DFT results

r2SCAN gives CuNiRhTi [F-43m, No. 216] a volume per atom of 12.8 Å3/atom.
r2SCAN+rVV10 predicts that AuLa2Te [Cmcm, No. 63] has a volume per atom of 30.7 Å3/atom.
r2SCAN gives LiO3TiTl [Cmcm, No. 63] a volume per atom of 13.1 Å3/atom.
r2SCAN+rVV10 predicts that Sc2Te4Zn spinel has a volume per atom of 29.6 Å3/atom.
r2SCAN+rVV10 gives BiInSn2 [Pmmn, No. 59] a volume per atom of 28.1 Å3/atom.
r2SCAN+rVV10 predicts that C12H16AgClN4O6 [P-421c, No. 114] has a volume per atom of 10.6 Å3/atom.
r2SCAN gives ClF4LiNp [C2/m, No. 12] a volume per atom of 17.1 Å3/atom.
r2SCAN predicts that RuSbTe [Pmn21, No. 31] has a volume per atom of 22.6 Å3/atom.
r2SCAN gives ClEuMoO4 [P-1, No. 2] a volume per atom of 18.2 Å3/atom.
r2SCAN+rVV10 predicts that C17H18FeO [P1, No. 1] has a volume per atom of 8.5 Å3/atom.
r2SCAN+U+rVV10 gives Br5CdMnTl [C2/c, No. 15] a volume per atom of 31.9 Å3/atom.
r2SCAN predicts that CaSiO3 [P21/m] has a volume per atom of 13.1 Å3/atom. Experiment gives CaSiO3 (P-1) a volume of 13.23 Å³/atom (diffraction).
r2SCAN+U gives MnSnO3 [R-3c] a volume per atom of 11.8 Å3/atom. Experiment gives MnSnO3 (R-3) a volume of 12.02 Å³/atom (diffraction).
r2SCAN+rVV10 gives C12H9MnO3S [P21/m, No. 11] a volume per atom of 10.6 Å3/atom.
r2SCAN predicts that HfN4ScZr2 [P2/m, No. 10] has a volume per atom of 11.8 Å3/atom.
r2SCAN+rVV10 gives BrI3Te [Pmn21, No. 31] a volume per atom of 41.3 Å3/atom.
r2SCAN predicts that AgLiNp2O2Te2 [P-4m2, No. 115] has a volume per atom of 21.0 Å3/atom.
r2SCAN+rVV10 predicts that CsK2BiCl6 [C2/c] has a volume per atom of 30.8 Å3/atom. Measurements on it find a volume of 31.78 Å³/atom (diffraction).
r2SCAN+rVV10 predicts that Rb5TlI6 [C2/m] has a volume per atom of 47.5 Å3/atom.
r2SCAN+rVV10 gives Na2PuSbTe4 [P2/m] a volume per atom of 31.9 Å3/atom.
r2SCAN+rVV10 gives Gd4OsCl4 [C2/c] a volume per atom of 26.8 Å3/atom.
r2SCAN predicts that MgP3Rh6Si [P-6m2, No. 187] has a volume per atom of 13.8 Å3/atom.
r2SCAN gives BiCu3 [Pm-3m, No. 221] a volume per atom of 15.6 Å3/atom.
r2SCAN predicts that Pt8SbZn2 [C2/m, No. 12] has a volume per atom of 15.5 Å3/atom.
r2SCAN predicts that V6PdSb [Pm-3] has a volume per atom of 14.7 Å3/atom.
r2SCAN predicts that Cu5Y4Zr [P4/mmm, No. 123] has a volume per atom of 20.0 Å3/atom.
r2SCAN predicts that Fe2NiTi [P4/mmm, No. 123] has a volume per atom of 12.2 Å3/atom.
r2SCAN+U+rVV10 predicts that CeCl8Na2Ti [P2/m, No. 10] has a volume per atom of 25.9 Å3/atom.
r2SCAN gives Sc2CoP [Amm2] a volume per atom of 16.7 Å3/atom.
r2SCAN predicts that PdPtSnY [F-43m, No. 216] has a volume per atom of 19.3 Å3/atom.
r2SCAN predicts that Ca2Ag5Zn4 [Fmmm] has a volume per atom of 20.2 Å3/atom.
r2SCAN gives Rb3GeF7 [P4/mbm] a volume per atom of 17.1 Å3/atom.